Simulation summary

Formula & Space group & experiment & Functional & Cell volume per atom [Å^3/atom] \\
\hline
K$_3$Au$_3$Br$_8$ & C2/c & - & r²SCAN+rVV10 & 30 \\
Al$_2$CS & R$\bar{3}$m & - & r²SCAN+rVV10 & 15 \\
Ce$_2$Ni$_5$C$_3$ & P4/mbm & - & DFT (r2SCAN) & 13 \\
palladium diselenide & Pa$\bar{3}$ & PdSe2 (Pbca): volume 21.20 Å³/atom (diffraction) & DFT (r2SCAN) & 20 \\
CaTi$_4$N$_6$ & Cmcm & - & r²SCANh & 11 \\
TlTb$_5$Te$_4$ & I4/m & - & r²SCAN+rVV10 & 29 \\
Hf$_2$TiC$_2$ & Fddd & - & r²SCAN+rVV10 & 14 \\
NdZnAsO & P4/nmm & - & DFT (r2SCAN) & 18 \\
Ta$_3$NbC$_4$ & P$\bar{6}$m2 & - & DFT (r2SCAN) & 11 \\
Ca$_8$Bi$_5$Te & I$\bar{4}$ & - & r²SCAN+rVV10 & 31 \\
K$_2$MgSiO$_4$ & Pca2$_1$ & - & hybrid DFT (HSE06) & 15 \\
Hf8AsTe7Se32 & C2/m & - & vdW-DF-cx & 26 \\
Fe$_2$Co$_2$Al & R$\bar{3}$m & - & DFT (r2SCAN) & 12 \\
La$_5$Pt$_4$ & C2/m & - & DFT (r2SCAN) & 30 \\
Cd$_2$Sn$_2$Sb$_3$P & C2 & - & r²SCANh & 32 \\
YTh$_5$ & Cmmm & - & DFT (r2SCAN) & 32 \\
Zr$_4$PbC$_2$ & Cmcm & - & r²SCAN+rVV10 & 17 \\
Ca$_2$Zn$_2$As$_3$ & C2/m & - & DFT (r2SCAN) & 22 \\
antimony mononitride & P2$_1$3 & - & r²SCAN+rVV10 & 17 \\
monoclinic CuF2 & P21/c & volume 11.45 Å³/atom (diffraction) & DFT (r2SCAN) & 11 \\
Nb$_5$Cu & P4/mmm & - & DFT (r2SCAN) & 17 \\
zinc-blende indium monoantimonide & - & volume 34.12 Å³/atom (diffraction) & r²SCAN+rVV10 & 35 \\
V$_3$B$_2$ & P4/mbm & volume 10.02 Å³/atom (diffraction) & DFT (PBEsol) & 10 \\
KBa7W8O32 & P1 & - & B3LYP & 18 \\